Simulation summary

Compound & Space group & System & Theory & Remark & Result & measured \\
\hline
VGeSi & F222 & - & PBE & - & density of states within about 0.2 eV of the Fermi level 0.602 states/eV per atom & - \\
cubic perovskite YAlO$_{3}$ & - & - & PBE & - & lattice constant a 3.713 Å; density 5.317 g/cm³; mean distance to the nearest neighbour 2.010 Å & YAlO3 (perovskite, Pnma): density 5.35 g/cm³ (from unit-cell volume) \\
SbInNi$_{2}$O$_{6}$ & R3, #146 & under biaxial strain of +3% in the (0001) plane & SevenNet-l3i5 (machine-learned potential) & - & volume 11.8 Å³/atom & - \\
Zr$_{4}$SSe$_{6}$Te & P3m1, #156 & +1% biaxial strain in (0001), no Poisson relaxation & PBE+D3(BJ) & - & mean distance to the nearest neighbour 2.687 Å; shortest distance from S to its first shell of neighbours 2.568 Å; longest distance from S to its first shell of neighbours 2.568 Å & - \\
Li$_{3}$Ag & Fm-3m, #225 & - & PBE+D3(BJ) & - & bulk modulus 32 GPa & - \\
TaNb$_{3}$As$_{2}$Bi$_{2}$ & Pmm2, #25 & uniaxial [001] strain of +4.5%, laterally clamped & MACE-MPA-0 (machine-learned potential) & - & energy relative to the unstrained cell 17.76 meV/atom; uniaxial stress, positive in tension 5.861 GPa & - \\
GaAl$_{6}$P$_{7}$ & R3m, #160 & uniaxial [1-100] strain of +3%, laterally clamped & MACE-MPA-0+D3(BJ) (machine-learned potential) & - & energy relative to the unstrained cell 9.340 meV/atom; uniaxial stress, positive in tension 4.878 GPa & - \\
SnGe$_{2}$C$_{2}$ & R3m, #160 & - & PET-OMAD-S (machine-learned potential) & without LO-TO splitting & highest zone-center phonon frequency 1053 cm-1 & - \\
W$_{3}$MoS$_{2}$Se$_{6}$ & Pm, #6 & - & GW (G₀W₀@PBE) & - & theoretical band gap 1.13 eV & - \\
ZnGeO2 & Cmc21 & - & PBE & - & hole mass (harmonic mean over directions) 0.700 m_e & - \\
zinc-blende GaAs & - & under biaxial strain of +2.4% in the (110) plane & PBE & - & volume 24.6 Å³/atom & unstrained GaAs (F-43m): volume 22.59 Å³/atom (diffraction) \\
InGaAlAs$_{3}$ & P3m1, #156 & - & LDA & - & bulk modulus 68 GPa & - \\
HfVSe$_{4}$ & P2/m, #10 & under biaxial strain of +0.75% in the (100) plane & PBE+D3(BJ) & - & longest distance from Hf to its first shell of neighbours 2.641 Å; strain normal to the (100) plane -0.438 % & - \\
Ag$_{3}$Au$_{2}$InSn$_{2}$ & Pm, #6 & uniaxial [001] strain of -2.4%, laterally clamped & PBEsol & - & density of states within about 0.2 eV of the Fermi level 0.307 states/eV per atom; energy relative to the unstrained cell 3.340 meV/atom; uniaxial stress, positive in tension -2.293 GPa & - \\
Al$_{2}$S$_{3}$ & R-3c, #167 & +3% biaxial strain in (0001), no Poisson relaxation & PBE & without LO-TO splitting & highest zone-center phonon frequency 370 cm-1 & - \\
AgP$_{2}$BiSe$_{6}$ & - & 2D form & PBE & without LO-TO splitting & highest zone-center phonon frequency 437 cm-1 & - \\
rock-salt SrTe & Fm-3m & -3.6% biaxial strain in the (111) plane, other dimensions held & PBEsol & without LO-TO splitting & highest zone-center phonon frequency 141 cm-1 & - \\
tetragonal WSi$_{2}$ & - & under biaxial strain of -0.5% in the (001) plane & PBEsol & - & lowest optical phonon at the zone centre (negative if imaginary) 268.1 cm⁻¹ & - \\
HfZrSiGeO8 & I-4m2 & +2.4% biaxial strain in the (001) plane & PET-MAD-S 1.6 (machine-learned potential) & - & energy relative to the unstrained cell 14.58 meV/atom; mean in-plane stress, positive in tension 8.188 GPa & - \\
murashkoite (FeP) & - & - & PBEsol & doubtful & density of states within about 0.2 eV of the Fermi level 0.249 states/eV per atom & - \\
RuNiSi$_{2}$ & P2$_{1}$, #4 & ε_[010] = +1%, uniaxial & r2SCAN & - & volume 12.1 Å³/atom & - \\
Sc$_{2}$V$_{3}$InO$_{9}$ & P6$_{3}$cm, #185 & - & r2SCAN & - & largest spin moment on one atom 1.750 μB & - \\
ZrWMo$_{2}$Se$_{2}$Te$_{6}$ & Pm, #6 & pressurized to 8 GPa & r²SCAN+rVV10 & - & volume 22.3 Å³/atom & - \\
Pb2BiNbO6 & P4/mmm & - & PBEsol & - & density 8.987 g/cm³; mean distance to the nearest neighbour 2.225 Å; lattice constant a 4.222 Å; lattice constant c 8.418 Å; mean distance from the Nb site to its 2 nearest neighbours 1.914 Å & - \\
HfGe$_{3}$O$_{8}$ & Pm, #6 & - & PBEsol & - & density 5.278 g/cm³; mean distance to the nearest neighbour 1.810 Å; lattice constant a 5.190 Å; lattice constant b 3.780 Å; lattice constant c 8.410 Å; β of the conventional cell 90.47 ° & - \\
SnSi$_{2}$C$_{3}$ & P3m1, #156 & cell parameters taken from GeSi$_{2}$C$_{3}$ & PBEsol & - & theoretical smallest direct gap 2.368 eV & - \\
cubic perovskite CaSnO3 & Pm-3m & - & PBEsol0 & - & theoretical band gap 3.72 eV & CaSnO3 (Pnma): band gap 4.6 eV (powder, diffuse reflectance) \\
HfSi$_{7}$C$_{8}$ & P3m1, #156 & - & PET-OMat-S (machine-learned potential) & - & lowest optical phonon at the zone centre (negative if imaginary) -36.85 cm⁻¹ & - \\
SnMo$_{3}$S$_{8}$ & P-6m2, #187 & - & GFN1-xTB (tight binding) & doubtful: it relaxed to a cell whose proportions differ from the given one's by over 8% & theoretical smallest direct gap 1.134 eV & - \\
L12 NbRu$_{3}$ & Pm-3m, #221 & - & MACE-MPA-0 (machine-learned potential) & - & bulk modulus 248 GPa & - \\
In$_{3}$GaSb$_{2}$Bi$_{2}$ & Cm, #8 & - & LDA & doubtful & density of states within about 0.2 eV of the Fermi level 0.038 states/eV per atom & - \\
La$_{2}$GeSiO$_{7}$ & Cm, #8 & - & PBEsol0 & - & theoretical smallest direct gap 6.583 eV & - \\